| crystal | symmetry | case | theory | remark | result | lab value |
|---|---|---|---|---|---|---|
| tetragonal Sn₂Pb₂Se₃S | I4/mmm, no. 139 | at 2 GPa | LDA | - | cell volume per atom 25.1 A^3/atom | - |
| KBe2BO3F2 | R32 | at 15 GPa | HSE06@PBE | - | calculated bandgap energy 10.44 eV | KBe2BO3F2 (R32) at ambient pressure: optical gap = 8.43 eV (UV absorption edge) |
| MnFe2Pd3Ni6 | Pmm2 | - | vdW-DF-C09 | - | calculated bandgap energy 0.00 eV | - |
| orthorhombic Hf₂BiKO₆ | Pmm2, no. 25 | - | BLYP | - | cell volume per atom 14.8 A^3/atom | - |
| cubic TiCoF₆ | Fm-3m, no. 225 | -4.5% biaxial strain in the (001) plane | PBEsol | not the ground state | cell volume per atom 13.3 A^3/atom | - |
| SmB3O6 | C2/c | - | PBE0 | - | net magnetic moment μ 0.50 μ_B/atom | - |
| Ge₂BiSb₃Te₈ | - | two-dimensional (2D) nanosheet, +1.5% biaxial strain in its plane | PBE0@PBE | doubtful | valence band maximum below the vacuum level 5.16 eV | - |
| cubic AgCoMo₆ | Pm-3, no. 200 | - | LDA | - | density of states within about 0.2 eV of the Fermi energy 1.233 states/eV per atom; largest on-site spin moment 0.048 μB | - |